r2SCAN meta-GGA run on Nb5Ge3B in P63/mcm finished: volume = 15 Å3/atom
r2SCAN meta-GGA run on sodium hafnate (Na2HfO3) in C2/m, no. 12 finished: volume = 12 Å3/atom
r2SCAN+D4 run on Bi3AsTe6 in Cm finished: volume = 34 Å3/atom
r2SCANh run on YSc7Al24N32 in Cmm2, no. 35 finished: volume = 11 Å3/atom
r2SCAN meta-GGA run on NdCo2B2 in I4/mmm, no. 139 finished: volume = 13 Å3/atom [measured: NdCo2B2 (P-1): volume = 12.69 Å³/atom (300 K, diffraction)]
r2SCAN meta-GGA run on KZrS2 in R-3m finished: volume = 22 Å3/atom
r2SCAN meta-GGA run on Ni7Si16As in Fm-3m, no. 225 finished: volume = 14 Å3/atom
r2SCAN meta-GGA run on β-strontium cyanamide finished: volume = 17 Å3/atom [measured: volume = 17.12 Å³/atom (293 K, diffraction)]
r2SCAN meta-GGA run on Ta2Al2C in P-3m1, no. 164 finished: volume = 15 Å3/atom
r2SCAN+rVV10 run on PbSe3 in P21/m finished: volume = 30 Å3/atom
HSE06 hybrid DFT run on InTa3O9 in P21/m, no. 11 finished: volume = 12 Å3/atom
r2SCAN meta-GGA run on Bi3FeNb12O36 in P1, no. 1 finished: volume = 13 Å3/atom
r2SCAN+rVV10 run on Rb2Te3 in Pnma, no. 62 finished: volume = 40 Å3/atom [measured: volume = 40.83 Å³/atom (diffraction)]
r2SCAN+rVV10 run on TcCd11As24 in C222 finished: volume = 25 Å3/atom
r2SCAN+U run on RaMn23F48 in P1 finished: volume = 13 Å3/atom
r2SCANh run on CaTm2Te4 in P2/m finished: volume = 34 Å3/atom